DFT results

Crystal; Symmetry; System; Method; Remark; Result; measured
hollandite TiO2; -; -; DFT (r2SCAN); -; calculated direct band gap 3.083 eV; TiO2 (anatase, I41/amd): smallest direct gap = 3.5 eV
Cu2ZnSnS4; I-42m; -; r²SCAN+D3(BJ); -; calculated direct band gap 0.353 eV; -
ZnCu2SiS4; Pmn21; -; LDA+U; -; calculated direct band gap 1.696 eV; smallest direct gap = 3.32 eV (wurtz-stannite, 300 K)
AlB2N2P; I-4m2; +3% uniaxial strain along [110], other dimensions held; hybrid DFT (HSE06); -; calculated direct band gap 2.264 eV; -
Li4CaBi2; R-3m; on the lattice of Li4CaSb2; optB88-vdW; -; calculated direct band gap 1.159 eV; -
Zn6S2Se3Te; P3m1; -; hybrid DFT (HSE06); -; calculated direct band gap 1.325 eV; -
thortveitite-type In2Si2O7; -; -0.8% uniaxial strain along [010]; GW (G0W0@r²SCAN); -; calculated direct band gap 5.376 eV; -
Li3NbS3Te; R3m; -2% biaxial strain in the (0001) plane; DSH; -; calculated direct band gap 4.567 eV; -
Al6PAs5; P3m1; -; HSE03; -; calculated direct band gap 2.358 eV; -
Cu2HgSiS4; Pc; +3% shear strain between [001] and [010]; hybrid DFT (HSE06); -; "calculated direct band gap 1.950 eV; strain-induced change in total energy 1.492 meV per atom; shear stress τ 0.813 GPa"; -
Ba4HfGe3O12; P4/mmm; -; DD-RSH-CAM; -; calculated direct band gap 4.572 eV; -
AuGaSiSe4; I-4; -; HISS; -; calculated direct band gap 2.527 eV; -
Nb2O5; C2/m; -; DD-r²SCANH; -; calculated direct band gap 5.230 eV; Nb2O5 (orthorhombic, Pbam): band gap = 3.5 eV
RbNaLiP; R3m; on the lattice of RbNaLiAs; HSE12s; -; calculated direct band gap 0.642 eV; -
Ga5AlP2As4; R3; +3.6% uniaxial strain along [1-100], other dimensions held; hybrid DFT (HSE06); -; "calculated direct band gap 1.268 eV; strain-induced change in total energy 12.40 meV per atom; σ (uniaxial, tension positive) 4.840 GPa"; -
Sn3P4; P-43m; -; GW (G0W0@HSE06); -; calculated direct band gap 1.692 eV; -
Al4P3As; Amm2; on the lattice of Ga4P3As; DFT (r2SCAN); -; calculated direct band gap 1.770 eV; -
InSb-I; -; +2% uniaxial strain along [110]; hybrid DFT (HSE06); doubtful: the k-mesh, or the interpolation on it, may be too coarse; "calculated direct band gap 0.254 eV; σ (uniaxial, tension positive) 1.515 GPa"; unstrained InSb (zinc blende, F-43m): band gap = 0.24 eV
MgTe; R-3m; -2% uniaxial strain along [11-20]; HSE06+D3(BJ); -; calculated direct band gap 3.026 eV; unstrained MgTe (zincblende, F-43m): band gap = 3.4 eV (direct, low temperature)
Sb2S2Se; R-3m; -0.75% biaxial strain in the (0001) plane; PBE0-1/3; -; calculated direct band gap 1.908 eV; Sb2S2Se (alloy, Pnma): band gap = 1.42 eV (film, optical transmission)
Cu2SnO2; C2/c; on the lattice of Cu2PbO2; HISS; -; calculated direct band gap 2.949 eV; -
Hg2Cd2Se3Te; P-4m2; -; B1WC; -; calculated direct band gap 0.376 eV; -
Y2W2Se9; P-1; -; hybrid DFT (HSE06); -; calculated direct band gap 0.800 eV; -
Sr2ScTaO6; P4/mmm; on the lattice of Ba2ScTaO6; hybrid DFT (HSE06); -; calculated direct band gap 4.670 eV; -